Computed values

orthorhombic AuNCO (Cmcm, orthorhombic) by HSE06+D3(BJ) => calculated bandgap 2.14 eV
orthorhombic InGa6P7 (Imm2, orthorhombic), under biaxial strain of +1.6% in the (001) plane by PBEsol => strain energy per atom 4.214 meV per atom, mean in-plane normal stress in the tension-positive convention 1.991 GPa
TaNb3C2As2 (P3m1) by PBEsol (remark: without LO-TO splitting) => highest-frequency Γ mode without LO–TO splitting 635 1/cm
monoclinic Au4Zr2Se3S3 (Cm, monoclinic) by vdW-DF2 => calculated direct band gap 0.559 eV
monoclinic Fr2Na3I2Cl3 (Cm, monoclinic) by r2SCAN => formation energy from the elements -1.91 eV per atom
rhombohedral CsRhS2 (R-3m, rhombohedral) by PBEsol => elastic stiffness constant C13 42.89 GPa, elastic stiffness constant C33 99.61 GPa, elastic stiffness constant C44 38.72 GPa, νH 0.268, polycrystalline longitudinal sound velocity 4.661 km/s, transverse wave speed cT in a polycrystalline solid 2.625 km/s
weberite-type La3TaO7, ε_[010] = -3%, uniaxial by PBEsol => static dielectric constant 40.8
orthorhombic lanthanum tantalate (Cmc21, orthorhombic), ε_[010] = +1%, uniaxial by PBEsol => strain energy per atom 0.460 meV per atom, uniaxial stress (tension positive) 1.088 GPa
cubic Ba2LuAsO6 (Fm-3m, cubic) by r2SCAN => calculated direct band gap 3.857 eV
Ir2CuZn5 (I4/mmm) by SG4 => mean atomic volume 13.2 Å3/atom
scheelite lanthanum niobate by DD-r2SCANH => calculated direct band gap 6.792 eV [observed: LaNbO4 (C2/c): optical gap = 4.35 eV (from a fit that allows for excitons, at an unstated temperature, by diffuse reflectance, on a powder)]
tetragonal NbMoN (P4/nmm, tetragonal) by MACE-MPA-0 (machine-learned potential) => mean atomic volume 12.4 Å3/atom
V2GaN MAX phase by PET-OMAD-S (machine-learned potential) => mean atomic volume 11.3 Å3/atom
Cs2AuI (R-3m) by HSE06 => mean atomic volume 56.1 Å3/atom
3R-molybdenum disulphide (R3m, rhombohedral), ε_[0001] = +2%, uniaxial by HSE06+D3(BJ) => calculated bandgap 1.54 eV
monoclinic ScInY2N4 (C2/m, monoclinic) by AM05 => direction-averaged hole mass mh (harmonic mean) 0.710 mₑ
monoclinic In6P4SbAs (Cm, monoclinic), under biaxial strain of -1.5% in the (010) plane by r2SCAN => strain energy per atom 4.693 meV per atom, mean in-plane normal stress in the tension-positive convention -1.840 GPa
Ta5Mo (P4/mmm) by PET-MAD-S 1.6 (machine-learned potential) => softest optical mode frequency at q = 0 (negative if unstable) 68.80 1/cm
BaRhAl6 (P4/mmm) by r2SCAN => density 4.079 g/cm3, mean nearest-neighbor separation 2.687 Å, lattice constant a 4.362 Å, unit-cell parameter c 8.603 Å, average nearest-neighbor distance at the 8-coordinate Rh site 2.562 Å
ScZrRuRh (F-43m) by PBEsol+DMFT => maximum long-time d-shell magnetic moment in the paramagnetic phase 0.030 μ_B, largest instantaneous d-shell magnetic moment 1.452 μ_B, quasiparticle mass enhancement 1.072
orthorhombic TiVGe (Pmm2, orthorhombic) by SevenNet-0 (machine-learned potential) (remark: doubtful: it relaxed to a cell whose proportions differ from the given one's by over 8%) => softest optical mode frequency at q = 0 (negative if unstable) 105.1 1/cm
tetragonal Rb2BeO2 (I4/mmm, tetragonal) by PBE0 => calculated bandgap 4.82 eV
PrMn2GeSi (I4mm) by PBEsol+DMFT => maximum long-time d-shell magnetic moment in the paramagnetic phase 2.017 μ_B, largest instantaneous d-shell magnetic moment 2.675 μ_B
rhombohedral CsNa2LaCl6 (R3, rhombohedral) by r2SCAN+D3(BJ)-ATM (remark: without LO-TO splitting) => highest-frequency Γ mode without LO–TO splitting 249 1/cm
TaIrSi (F-43m), -1.5% biaxial strain in the (001) plane by TPSS => mean atomic volume 17.1 Å3/atom [observed: unstrained TaIrSi (Pnma): volume = 14.64 Å³/atom (diffraction)]
cubic lead scandium niobate by PBEsol => mean atomic volume 13.3 Å3/atom
hexagonal MgZnO2 (P-6m2, hexagonal) by r2SCAN => mean atomic volume 11.2 Å3/atom
cubic HfTiMoZn (F-43m, cubic) by AM05 => density of states N(E) averaged over approximately EF ± 0.2 eV 0.958 states/eV per atom, mean magnitude of the group velocity on the Fermi surface 3.073 10⁵ m/s
orthorhombic strontium zinc oxide (Cmcm, orthorhombic) by rigid-ion Morse (force field) (remark: doubtful: the cell is unstable against strain in DFT) => Hill-averaged shear modulus GH 30.77 GPa, VRH Young's modulus 83.51 GPa, νH 0.357, polycrystalline longitudinal sound velocity 5.015 km/s, transverse wave speed cT in a polycrystalline solid 2.364 km/s, Debye temperature (elastic) 329.0 K
rhombohedral SnSb3 (R-3m, rhombohedral) by PBEsol => formation energy from the elements -0.02 eV per atom
cubic BeHg3S4 (P-43m, cubic) by HSE06 => electron band mass 0.14 mₑ
Si3C (P-3m1), +1% uniaxial strain along [11-20] by HSE06 => softest optical mode frequency at q = 0 (negative if unstable) 87.23 1/cm